Simulation summary

## Si2Bi2O in I4/mmm, no. 139
MACE-MPA-0 (machine-learned potential) results
ΔEf: -0.28 eV atom⁻¹

## diantimony trisulfide (Sb2S3), two-dimensional (2D) nanosheet, uniaxially strained in-plane by +2%, normal to a shortest lattice vector
HSE results
calculated band gap Eg: 1.84 eV

## YSn2Pb in P4/mmm, no. 123
PET-OMat-S (machine-learned potential) results
bulk modulus K: 52 GPa

## dolomite-type CaB2SnO6, (10-10) biaxial strain, ε = -1.5%
HSE06@PBE results
calculated band gap Eg: 5.56 eV

## CdZnSSe in P3m1, -0.75% biaxial strain in the (0001) plane
GGA-PBEsol results
mean atomic volume: 23.3 A^3/atom

## RuFeTe4 in P2/m
MACE-MPA-0 (machine-learned potential) results
arithmetic mean of the Voigt and Reuss shear moduli: 64.94 GPa
Young's modulus (Voigt–Reuss–Hill average): 157.7 GPa
Hill-averaged Poisson ratio: 0.214
isotropic aggregate VP: 4.659 km/s
transverse elastic wave velocity in the polycrystal: 2.811 km/s
θD from the mean sound velocity: 327.9 K

## In4Al2P3Sb3 in Cm
PET-OMat-S (machine-learned potential) results
lowest optical-branch frequency at the BZ center (negative for an imaginary mode): 31.42 cm^-1

## MoSi2-type Au2Al in I4/mmm, at 4 GPa
EAM (force field) results
mean atomic volume: 16.8 A^3/atom

## Mg2ZnO3 in P-3m1, no. 164, (0001) biaxial strain, ε = -1%
GGA-PBEsol results
lowest optical-branch frequency at the BZ center (negative for an imaginary mode): 105.7 cm^-1
one-third of the trace of the high-frequency dielectric tensor: 3.515
isotropically averaged refractive index n(λ → ∞): 1.875
optical anisotropy Δn (ne − no): 0.008

## Pt3Rh in Cmmm
PET-OMAD-S (machine-learned potential) results
ΔEf: -0.01 eV atom⁻¹

## CoNiSi4 in R-3m, no. 166, uniaxial [0001] strain of -1.6%
GGA-PBE results
mean atomic volume: 12.9 A^3/atom

## delafossite CuInO2 in R-3m, +1.6% biaxial strain in the (11-20) plane
GGA-PBEsol results
lowest optical-branch frequency at the BZ center (negative for an imaginary mode): 123.9 cm^-1

## Mg3Hg3S4Se2 in Cm, no. 8
WC results
ΔEf: -0.94 eV atom⁻¹

## In2GaAlO6 in P-6m2, +3% uniaxial strain along [11-20]
LDA results
length of lattice vector a: 3.254 Å
lattice parameter c: 11.76 Å
crystallographic density Dx: 6.371 g/cm3
average distance from each atom to its closest neighbor: 1.938 Å
minimum first-shell distance around O: 1.849 Å
distance from O to its farthest first-shell neighbor: 2.177 Å

## BiSbI6, sheet, -0.8% biaxial strain in its plane
GGA-PBEsol results
remark: without LO-TO splitting
top zone-centre optical mode: 168 cm^-1

## GaGe in F-43m, on the lattice of SnGe
LDA results
N(E) within ~0.2 eV of EF: 0.698 states/eV per atom
average Fermi velocity: 6.392 10⁵ m/s
arithmetic mean of the Voigt and Reuss shear moduli: 8.85 GPa
Young's modulus (Voigt–Reuss–Hill average): 23.10 GPa
C11: 25.99 GPa
C12: 16.55 GPa

## Sr2Ni7F18 in P-1, no. 2
r²SCAN results
calculated Eg sampled on the k-grid (possibly larger than the full-zone gap, set to 0 when less than 0.1 eV): 3.12 eV

## MgZnSn2O6 in R3
HSE06@PBE results
calculated band gap Eg: 3.78 eV

## InAlPAs in P3m1, no. 156, (0001) biaxial strain, ε = -0.5%
GGA-PBEsol results
perpendicular strain ε⊥ along the (0001) normal: 0.263 %

## TiCu in P63/mmc, no. 194
r²SCAN results
remark: doubtful; without LO-TO splitting
top zone-centre optical mode: 321 cm^-1

## WMo2 in Fmmm
GGA-PBE results
distance from W to its farthest first-shell neighbor: 2.748 Å

## MoHfS4 in P-6m2, no. 187
PBE+D3(BJ) results
crystallographic density Dx: 5.811 g/cm3
average distance from each atom to its closest neighbor: 2.474 Å
length of lattice vector a: 3.324 Å
lattice parameter c: 12.03 Å
average distance from the Hf site to its 6 nearest neighbors: 2.507 Å

## hafnium zirconate (HfZrO4) in Cmmm, no. 65, (001) biaxial strain, ε = -3%
GGA-PBEsol results
E_strain: 27.16 meV per atom
mean in-plane stress σ∥ (positive = tensile): -11.58 GPa

## BaSnHf2O6 in P4/mmm
SevenNet-0 (machine-learned potential) results
mean atomic volume: 14.5 A^3/atom

## hexagonal Laves phase ScFe2
LDA results
net magnetization: 0.67 μB/atom
measured: net moment 0.967 μB/atom (at 4.2 K, by magnetometry)

## AlPS2Te2 in C2, +1.5% biaxial strain in the (001) plane
PBE+D3 results
calculated band gap Eg: 0.66 eV

## AlBNSb in P-6m2, no. 187
r2SCAN+D3(BJ) results
remark: doubtful: the gap is so narrow that the bands may be crossed or inverted
calculated direct band gap: 0.135 eV

## Cd2STe in R3m, no. 160, uniaxially strained by +3% along [1-100], zero transverse strain
GGA-PBEsol results
E_strain: 5.100 meV per atom
σ (uniaxial, tension positive): 2.080 GPa

## ZrSiO4 in Cmmm
GGA-PBE results
remark: without LO-TO splitting
top zone-centre optical mode: 813 cm^-1
measured: ZrSiO4 (zircon, tetragonal, I41/amd): highest zone-centre phonon 1008 cm⁻¹ (Raman spectroscopy)

## CaMnGa3 in P4/mmm, no. 123
GGA-PBE results
ΔEf: -0.25 eV atom⁻¹

## MgZnO2 in Cm, no. 8, uniaxial [010] strain of -2.4%
GGA-PBEsol results
E_strain: 2.751 meV per atom
σ (uniaxial, tension positive): -3.035 GPa

## PbBi in Fm-3m, no. 225
GGA-PBE results
mean atomic volume: 34.9 A^3/atom